Calculated properties

formula & symmetry & system & method & remark & result & expt. \\
\hline
Au1 Cu3 Mg2 & R$\bar{3}$m, rhombohedral & under biaxial strain of +1.5% in the (0001) plane, other dimensions fixed & PBE & - & calculated band gap 0.00 eV & - \\
Fe1 Ni1 & P4/mmm, tetragonal & at the lattice parameters of FePt & SCAN & - & net magnetic moment μ 1.90 Bohr magnetons per atom & unstrained Fe1 Ni1 (alloy, Fm-3m): saturation moment per atom 1.64 μB (magnetic induction) \\
Al4 Cu3 Ni5 & P3m1, trigonal & at 10 gigapascals & r²SCAN & - & density of states within about 0.4 eV of the Fermi energy 0.447 states/eV per atom & - \\
ordered RbTa$_{0.5}$Nb$_{0.5}$O$_3$ & P4/mmm, tetragonal & - & LDA & doubtful & electron band mass 0.39 m0 & - \\
MoHfCN & I-4m2 & - & r²SCAN & - & average volume per atom 11.2 Å3/atom & - \\
ordered AlP$_{0.5}$As$_{0.5}$ & Pmm2, orthorhombic & - & LDA & doubtful: it includes the strain energy of another functional's geometry & enthalpy of formation -0.55 eV per atom & - \\
Hf1 S1 Sn1 Te3 & Pm, monoclinic & +3% [010]/[100] shear strain & r2SCAN+D3(BJ) & - & ⟨d$_{NN}$⟩ 2.717 Å; shortest Sn nearest-neighbour distance 2.812 Å; distance from Sn to its farthest first-shell neighbor 3.320 Å & - \\
Au4 Ga1 La2 Sb1 & R$\bar{3}$m, rhombohedral & (10$\bar{1}$0)-plane biaxial strain: +2.4% & PBEsol & - & strain energy 3.797 meV atom⁻¹; average in-plane stress (σ$_{xx}$ + σ$_{yy}$)/2 (tensile > 0) 1.255 GPa & - \\